## Ni7Ge (nickel germanide) (P-6m2), +2.4% isotropic strain within the (0001) plane
PBEsol results
unit-cell parameter a: 5.057 Å
lattice parameter c: 3.969 Å
D_calc: 9.133 g cm⁻³
average distance from each atom to its closest neighbor: 2.461 Å
shortest center-to-vertex distance in the Ge coordination polyhedron: 2.477 Å
longest Ge–X distance (X = first-shell neighbor): 2.529 Å

## In5GaN2As4 (Cm)
r2SCAN results
formation enthalpy: -0.08 eV per atom

## HgCdSTe (R3m), +2% biaxial strain in the (0001) plane, other dimensions held
rev-vdW-DF2 results
E_strain: 7.053 meV/atom
average in-plane stress (σxx + σyy)/2 (tensile > 0): 1.715 GPa

## Ge3S5Te (P3m1)
r2SCAN+D3(BJ) results
formation enthalpy: -0.25 eV per atom

## Zn4SeSTe2 (Aem2)
PBEsol+D3 results
remark: doubtful: it includes the strain energy of another functional's geometry
formation enthalpy: -0.43 eV per atom

## Pt-Ni-Cu compound Pt2NiCu5 (C2/m)
PET-OMat-S (machine-learned potential) results
min. optical phonon freq. at Γ (imag. as negative): -64.89 1/cm

## Hg3Zn3Se4Te2 (P3m1), uniaxial strain ε = -1.5% along [0001]
r2SCAN results
volume: 27.8 Å3/atom

## C2H4N2O2 (P21/c)
HSE06+D3 results
unit-cell parameter a: 3.501 Å
cell length b: 6.153 Å
lattice parameter c: 8.867 Å
D_calc: 1.655 g cm⁻³
average distance from each atom to its closest neighbor: 1.100 Å
conventional unit cell angle β: 112.3 °
lab value: a = 3.493, b = 6.195, c = 8.952 Å (single crystal, 100 K, single-crystal X-ray diffraction, on the paper's own axes)

## K2NiF4-type Ca2GeO4 (I4/mmm), +1.5% biaxial strain in the (100) plane
PBEsol+D3 results
hole effective mass mh* harmonically averaged over directions: 1.248 m_e

## KYbBr3 (potassium ytterbium bromide) (Pm-3m), -0.75% isotropic strain within the (111) plane
HSE06 results
volume: 35.7 Å3/atom

## Li-Pt-Ni-Ga compound LiPtNiGa (F-43m)
LDA results
D(E) averaged from about 0.2 eV below to about 0.2 eV above EF: 0.427 states/eV per atom
average Fermi velocity: 5.505 10⁵ m/s

## NbWS2Se2 (P-3m1)
GFN1-xTB (tight binding) results
remark: doubtful: it relaxed to a cell whose proportions differ from the given one's by over 8%; without LO-TO splitting
highest phonon wavenumber at q = 0 (without LO–TO splitting): 413 1/cm

## Cd3CaO4 (Cmmm), +1% biaxial strain in the (001) plane
r2SCAN results
E_strain: 1.765 meV/atom
average in-plane stress (σxx + σyy)/2 (tensile > 0): 2.219 GPa

## FeZnGe2O6 (R3)
r2SCAN results
formation enthalpy: -1.69 eV per atom

## Ga2TeS (P4/mmm)
MACE-MPA-0 (machine-learned potential) results
polycrystalline shear modulus in the Voigt-Reuss-Hill approximation: 25.90 GPa
Hill-averaged Young's modulus: 67.20 GPa
c11: 90.53 GPa
c12: 43.51 GPa
c13: 30.75 GPa
c33: 106.2 GPa

## HgBrI (Cmc21), at 4 GPa
rev-vdW-DF2 results
photon energy at which the absorption coefficient reaches 10 μm⁻¹: 1.922 eV
R at 589 nm: 37.95 %
589 nm refractive index: 3.924
extinction coefficient k at 589 nm: 1.025
193 nm refractive index: 1.990
extinction coefficient k at 193 nm: 1.208

## CrRuIrGa (R3m)
PET-OMat-S (machine-learned potential) results
volume: 13.8 Å3/atom

## Pb5Ge4Si7 (Pm)
N12 results
D(E) averaged from about 0.4 eV below to about 0.4 eV above EF: 0.229 states/eV per atom

## Pb5Se4Te (P3m1)
PBEsol results
formation enthalpy: -0.36 eV per atom

## Pd-Ga compound Pd5Ga (Pmmn)
PBEsol results
remark: without LO-TO splitting
highest phonon wavenumber at q = 0 (without LO–TO splitting): 226 1/cm

## Zr2SnS2Se4 (P3m1), using the Zr2TiS2Se4 cell parameters
HSE03 results
computed electronic band gap: 0.46 eV

## Mg3Y3RhCuZn (P-62c), under +2.25% shear between [1-100] and [11-20]
PET-MAD-S 1.6 (machine-learned potential) results
E_strain: 0.937 meV/atom
shear stress component: 0.604 GPa

## Sc2InAlN4 (scandium indium aluminum nitride) (Cm)
PET-OMAD-S+D3(BJ) (machine-learned potential) results
polycrystalline shear modulus in the Voigt-Reuss-Hill approximation: 135.7 GPa
Hill-averaged Young's modulus: 333.1 GPa
polycrystalline Poisson's ratio ν (Hill average): 0.228
speed of sound (longitudinal, polycrystalline): 8.247 km s⁻¹
transverse sound velocity vt of the polycrystalline aggregate: 4.898 km s⁻¹
elastic-constant Debye temperature TD: 736.0 K

## Ag2CaSiSSe3 (Cm)
r2SCAN results
remark: without LO-TO splitting
highest phonon wavenumber at q = 0 (without LO–TO splitting): 488 1/cm

## MgCoAu2B (magnesium cobalt gold boride) (P4/mmm)
HSE06 results
D(E) averaged from about 0.2 eV below to about 0.2 eV above EF: 0.234 states/eV per atom
near-EF spin polarization: -5.00 %
largest local spin magnetic moment μ_spin: 2.073 μ_B

## Co2AlSi2 (cobalt aluminum silicide) (P-3m1)
r2SCAN results
unit-cell parameter a: 3.893 Å
lattice parameter c: 4.583 Å
D_calc: 5.548 g cm⁻³
average distance from each atom to its closest neighbor: 2.271 Å

## YScGaN3 (yttrium scandium gallium nitride) (Imm2)
LAK results
computed minimum vertical band gap: 2.228 eV

## h-boron nitride (P6_3/mmc), -3% isotropic strain within the (0001) plane
r2SCAN+rVV10 results
strain component in the direction normal to (0001): -0.676 %

## φ-AgIn2 (I4/mcm)
r2SCAN results
D_calc: 8.323 g cm⁻³
average distance from each atom to its closest neighbor: 2.930 Å
shortest center-to-vertex distance in the In coordination polyhedron: 2.962 Å
longest In–X distance (X = first-shell neighbor): 3.665 Å

## Gd2CN2O2 (P-3m1), +1.5% (0001) biaxial strain, out-of-plane dimension fixed
PBEsol results
magnetic moment: 2.00 μB per atom

## Y-Ag-Pb compound YAgPb (P6_3/mmc)
HSE06 results
D(E) averaged from about 0.2 eV below to about 0.2 eV above EF: 0.277 states/eV per atom
polycrystalline shear modulus in the Voigt-Reuss-Hill approximation: 38.33 GPa
Hill-averaged Young's modulus: 96.61 GPa
c11: 139.3 GPa
c12: 57.79 GPa
c13: 37.54 GPa

## Na-Li-Ac-Bi compound NaLi2AcBi2 (P-3m1)
HSE06 results
computed electronic band gap: 0.72 eV